Simulation summary

DFT-r2SCAN run on Ba2Mg4Ge3Bi (space group P-4m2) finished: optical reflectivity R at 450 nm = 52 %, optical reflectivity R at 550 nm = 45 %, optical reflectivity R at 633 nm = 42 %, optical reflectivity R at 650 nm = 41 %
r2SCAN+rVV10 run on FrCaPS₄ (space group P2₁/m) finished: E_form = -1.3 eV/atom
r2SCAN with spin–orbit coupling run on C₃H₈NO₅P (space group P2₁/c) finished: valence-band spin-splitting energy = 0.00 meV, valence-band spin-splitting strength α_v = 0.00 eV Å, spin splitting of the conduction band = 0.00 meV, SOC-induced spin-splitting parameter α (conduction band) = 0.00 eV Å
DFT-r2SCAN run on intermetallic CrPd₂ (space group Pnma) finished: electronic density of states at the Fermi level N(E_F) = 1.00 per eV per atom
r2SCAN+rVV10 run on AgBr₂Cl (space group Cm) finished: minimum Br–Br interatomic distance = 2.46 Å, closest Br–Cl contact distance = 2.59 Å, closest Ag–Cl contact distance = 2.64 Å
r2SCAN+U shifted to the HSE06 gap run on Fr₂LiCeCl₆ (francium lithium cerium chloride) (space group Fm3̄m) finished: RI (long-wavelength limit) = 1.64, ε_inf = 2.69, n(589 nm) = 1.65, Abbe value = 63, optical absorption edge at 1 μm⁻¹ (direct transitions only) = 6.19 eV, computed absorption threshold measured from the band-gap energy = 1.35 eV
r2SCAN+rVV10 run on C₂₃H₂₈NO₃P (space group P1) finished: electron effective mass = 9.30 mₑ
r2SCAN+U run on elpasolite Cs₂LiUCl₆ finished: E_form = -2.3 eV/atom
DFT-r2SCAN run on MnCoNiGe (manganese cobalt nickel germanide) (space group F4̄3m) finished: mean Bader charge on manganese atoms = 0.66 e, mean Bader charge on cobalt atoms = -0.14 e, mean Bader charge on nickel atoms = -0.35 e, mean Bader charge on germanium atoms = -0.17 e
DFT-r2SCAN run on intermetallic TiMnCu₄Zn₂ (space group P4/mmm) finished: magnetization M = 0.0 μB/atom
r2SCAN+U+rVV10 run on RbLiCoI₄ (rubidium lithium cobalt iodide) (space group P2₁/m) finished: Rb 4p electron count per atom (filled states) = 6.0, barycentre of the filled part of the Rb 4p band referenced to the valence band edge E_v = -10.51 eV, Co 3d electron count per atom (filled states) = 7.4, barycentre of the filled part of the Co 3d band referenced to the valence band edge E_v = -3.95 eV, I 5p electron count per atom (filled states) = 5.6, barycentre of the filled part of the I 5p band referenced to the valence band edge E_v = -1.66 eV
DFT-r2SCAN run on intermetallic BaAg₂InSn (space group Imm2) finished: absorptive part of the interband relative permittivity at 0.5 eV = 21, absorptive part of the interband relative permittivity at 0.75 eV = 21, absorptive part of the interband relative permittivity at 1 eV = 22, absorptive part of the interband relative permittivity at 1.25 eV = 22, absorptive part of the interband relative permittivity at 1.5 eV = 19, absorptive part of the interband relative permittivity at 2 eV = 22
DFT-HSE06 run on AgBSe₂ (space group Cm) finished: computed band gap = 1.9 eV
DFT-r2SCAN run on intermetallic MnPtCuGa (space group F4̄3m) finished: unscreened free-electron (Drude) plasma energy = 6.81 eV, lowest plasmon energy = 14.71 eV, quasi-static Q_LSPR (−ε_1/ε_2) at 633 nm = 0.19, fraction of incident sunlight absorbed by an opaque specimen = 39 %, luminous transmittance of a 10 nm thick film = 39 %, interband ε_2 averaged over 800–2500 nm = 12
DFT-r2SCAN run on intermetallic ZrAgZn (space group P6₃/mmc) finished: volume per atom = 18 Å³/atom
DFT-r2SCAN run on BPSe4 (space group I-4) finished: shear modulus = 22.9 GPa, Young's modulus (Y) = 55.5 GPa, Poisson's coefficient ν = 0.21, crystallographic density D_x = 4.27 g cm⁻³, B = 31.2 GPa, universal anisotropy index (5G_V/G_R + K_V/K_R − 6) = 1.7
r2SCAN+U run on PbFe₂F₈ (lead iron fluoride) (space group I4̄2m) finished: magnetization M = 0.0 μB/atom
DFT-HSE06 run on MoTe₂ (molybdenum telluride) (space group P6̄m2) finished: computed direct band gap = 1.40 eV, computed band gap including spin-orbit coupling = 1.17 eV, computed direct gap E_g,dir with spin-orbit coupling included = 1.17 eV [experiment: MoTe2 (2H hexagonal, P63/mmc): band gap = 0.83 eV; MoTe2 (P63/mmc): smallest direct gap = 1.03 eV (room-temperature photoluminescence)]
DFT-r2SCAN run on pachnolite (NaCaAlF₆·H₂O) finished: mean Bader charge on sodium atoms = 0.92 e, mean Bader charge on calcium atoms = 1.71 e, mean Bader charge on aluminum atoms = 2.64 e, mean Bader charge on oxygen atoms = -1.26 e, mean Bader charge on hydrogen atoms = 0.63 e, mean Bader charge on fluorine atoms = -0.88 e
DFT-r2SCAN run on Y6As3P2Se (space group C2/m) finished: Y 4d electron count per atom (filled states) = 2.0, As 4s electron count per atom (filled states) = 1.5, centre of gravity of the occupied As 4s states with respect to the Fermi energy = -10.98 eV, As 4p electron count per atom (filled states) = 4.0, centre of gravity of the occupied As 4p states with respect to the Fermi energy = -2.85 eV, P 3p electron count per atom (filled states) = 4.0
DFT-r2SCAN run on Y2Co2In (space group C2/c) finished: In 5p electron count per atom (filled states) = 2.6, centre of gravity of the occupied In 5p states with respect to the Fermi energy = -2.22 eV
r2SCAN+rVV10 run on C₅H₇N₃O₂ (space group P1̄) finished: shear modulus = 8.3 GPa, Young's modulus (Y) = 21.4 GPa, Poisson's coefficient ν = 0.29, crystallographic density D_x = 1.59 g cm⁻³, B = 15.2 GPa, universal anisotropy index (5G_V/G_R + K_V/K_R − 6) = 4.3
DFT-r2SCAN run on TlBF₄ (space group Pnma) finished: bandgap pressure coefficient α_P = -77.9 meV/GPa, computed band gap volume deformation potential = 1.70 eV, computed volume deformation potential of the minimum direct band gap = 2.00 eV, B = 21.8 GPa [experiment: bulk modulus = 16.8 GPa]
DFT-r2SCAN run on intermetallic In₄Ga₅ (space group I4/mmm) finished: worst-axis ρ_0λ = 8.82 ×10⁻¹⁶ Ω m²
DFT-r2SCAN run on intermetallic YCu₈Ag₃ (space group R3m) finished: electronic density of states at the Fermi level N(E_F) = 0.37 per eV per atom
DFT-r2SCAN run on hcp Sn (space group P63/mmc) finished: N(E_F) including spin-orbit coupling = 0.48 per eV per atom
r2SCAN+rVV10 run on CsTlVS₃ (cesium thallium vanadium sulfide) (space group P1̄) finished: E above hull = 12 meV/atom, cohesion energy = 4.00 eV/atom, crystallographic density D_x = 4.53 g cm⁻³, formation energy per atom including spin-orbit coupling = -1.089 eV/atom
r2SCAN+rVV10 run on C₅H₉N₂NaO₆ (space group P1̄) finished: C 2p electron count per atom (filled states) = 2.6, barycentre of the filled part of the C 2p band referenced to the valence band edge E_v = -5.24 eV, O 2p electron count per atom (filled states) = 4.8, barycentre of the filled part of the O 2p band referenced to the valence band edge E_v = -3.49 eV, N 2p electron count per atom (filled states) = 2.7, barycentre of the filled part of the N 2p band referenced to the valence band edge E_v = -5.26 eV
r2SCAN+rVV10 run on La₂BiTe (lanthanum bismuth telluride) (space group I4₁/amd) finished: compression modulus = 57 GPa
DFT-r2SCAN run on Sr₃Zn₃Si₂ (strontium zinc silicide) (space group Cmcm) finished: PDOS(E_F) of strontium 4d orbitals per eV per atom of Sr = 0.58, PDOS(E_F) of zinc 3d orbitals per eV per atom of Zn = 0.006, PDOS(E_F) of silicon 3p orbitals per eV per atom of Si = 0.29
DFT-r2SCAN run on Ca₃(BO₃)₂ (space group R3̄c) finished: average atomic basin volume of calcium from Bader analysis = 11.6 Å³, average atomic basin volume of boron from Bader analysis = 1.5 Å³, average atomic basin volume of oxygen from Bader analysis = 14.8 Å³
r2SCAN+rVV10 run on RbGeClF₂ (space group P2₁/m) finished: computed direct band gap = 3.86 eV